formula & space group & case & functional & remark & result & expt. \\
\hline
SiO2 & P21 & +3% shear strain between [100] and [010] & r2SCAN meta-GGA & - & direction-averaged hole mass m$_{h}$ (harmonic mean) 2.916 m₀; total energy per atom referenced to zero strain 1.167 meV/atom; τ$_{shear}$ 0.823 GPa & - \\
CaSnO3 & P4/mbm & - & GGA-PBEsol & - & direction-averaged hole mass m$_{h}$ (harmonic mean) 0.984 m₀; 50th-percentile optical transition energy 8.001 eV & - \\
SiSn & P3m1 & - & r2SCAN meta-GGA & - & direction-averaged hole mass m$_{h}$ (harmonic mean) 0.120 m₀ & - \\
ordered Zr$_{0.5}$Ti$_{0.5}$NiSi & P$\bar{4}$m2, no. 115 & - & GGA-PBEsol & doubtful & direction-averaged hole mass m$_{h}$ (harmonic mean) 0.998 m₀ & - \\
PbBiAsS5 & P-1 & - & GGA-PBEsol & doubtful & direction-averaged hole mass m$_{h}$ (harmonic mean) 0.992 m₀ & - \\
ordered Si$_{0.375}$Ge$_{0.625}$O$_{2}$ & P1, no. 1 & pressure: 6 GPa & vdW-DF2 & doubtful & direction-averaged hole mass m$_{h}$ (harmonic mean) 4.032 m₀ & - \\
RbMg$_{4}$Sb$_{3}$ & P4/mmm, no. 123 & under uniaxial strain of +1% in the [001] direction, other dimensions fixed & AM05 & - & direction-averaged hole mass m$_{h}$ (harmonic mean) 0.554 m₀; total energy per atom referenced to zero strain 0.275 meV/atom; uniaxial stress (tension positive) 0.291 GPa & - \\
TiRuFeGe & F$\bar{4}$3m, no. 216 & - & r2SCAN meta-GGA & - & direction-averaged hole mass m$_{h}$ (harmonic mean) 0.254 m₀; 50th-percentile optical transition energy 2.659 eV & - \\
KCdCl$_{2}$Br & P4/mmm, no. 123 & - & TASK & doubtful & direction-averaged hole mass m$_{h}$ (harmonic mean) 0.591 m₀ & - \\
Cu$_{3}$Al$_{3}$SiSe$_{8}$ & P$\bar{4}$, no. 81 & - & GGA-PBEsol & - & direction-averaged hole mass m$_{h}$ (harmonic mean) 0.532 m₀ & - \\
2H-WS$_{2}$ & P6$_{3}$/mmc, no. 194 & [11$\bar{2}$0], [1$\bar{1}$00] shear strain component = +3.6% & rev-vdW-DF2 & - & direction-averaged hole mass m$_{h}$ (harmonic mean) 0.709 m₀ & WS2 (single layer, P63/mmc): hole mass = 0.39 m_e (monolayer, film, 300 K, parabolic fit of ARPES bands) \\
BiAt3 & R-3 & - & vdW-DF2 & doubtful & direction-averaged hole mass m$_{h}$ (harmonic mean) 1.605 m₀ & - \\
S$_{2}$As$_{2}$O$_{9}$ & P2$_{1}$/c, no. 14 & pressure: 1 GPa & rVV10 & doubtful & direction-averaged hole mass m$_{h}$ (harmonic mean) 2.211 m₀ & - \\
ordered In$_{0.25}$Al$_{0.75}$Sb$_{0.25}$As$_{0.75}$ & P3m1, no. 156 & +2% biaxial strain in (0001), no Poisson relaxation & GGA-PBEsol & doubtful: the gap is so narrow that the bands may be inverted & direction-averaged hole mass m$_{h}$ (harmonic mean) 0.153 m₀ & - \\
Hf$_{4}$N$_{2}$O$_{5}$ & I4cm, no. 108 & - & r²SCAN+D3(BJ)-ATM & - & direction-averaged hole mass m$_{h}$ (harmonic mean) 1.754 m₀ & - \\
HfZrSn2O8 & P422 & - & WC & doubtful & direction-averaged hole mass m$_{h}$ (harmonic mean) 1.669 m₀ & - \\
ordered Mg$_{0.2}$Cd$_{0.8}$Se & I$\bar{4}$, no. 82 & - & WC & - & direction-averaged hole mass m$_{h}$ (harmonic mean) 0.218 m₀ & - \\
scheelite-type ZrSiO$_{4}$ & - & - & LAK & - & direction-averaged hole mass m$_{h}$ (harmonic mean) 1.591 m₀ & - \\
ordered Ba$_{0.5}$Sr$_{0.5}$Se$_{0.75}$Te$_{0.25}$ & Pmmm, no. 47 & under biaxial strain of +2% in the (001) plane & GGA-PBEsol & - & direction-averaged hole mass m$_{h}$ (harmonic mean) 0.408 m₀; total energy per atom referenced to zero strain 5.789 meV/atom; average in-plane normal stress (+ tensile, − compressive) 1.438 GPa & - \\
C3H6CrN2O6 & P21/m & - & rVV10 & doubtful & direction-averaged hole mass m$_{h}$ (harmonic mean) 5.101 m₀ & - \\
ZnAg$_{2}$SiTe$_{3}$S & P1, no. 1 & - & GGA-PBEsol & - & direction-averaged hole mass m$_{h}$ (harmonic mean) 0.199 m₀; G$_{VRH}$ 18.00 GPa; Hill Young's modulus E$_{H}$ 48.57 GPa; Poisson's ratio (Voigt–Reuss–Hill average) 0.349; v$_{L}$ (polycrystal) 3.701 km/s & - \\
oxammite (C$_{2}$H$_{10}$N$_{2}$O$_{5}$) & - & - & vdW-DF2 & doubtful & direction-averaged hole mass m$_{h}$ (harmonic mean) 4.567 m₀ & - \\
PbBiSbB2O7 & R3 & on the lattice of BaBiSbB2O7 & r2SCAN meta-GGA & - & direction-averaged hole mass m$_{h}$ (harmonic mean) 0.708 m₀ & - \\
Lu2Cu2SrPbS6 & Amm2 & +1.5% uniaxial strain along [100] & r²SCAN+SOC & - & direction-averaged hole mass m$_{h}$ (harmonic mean) 1.249 m₀ & - \\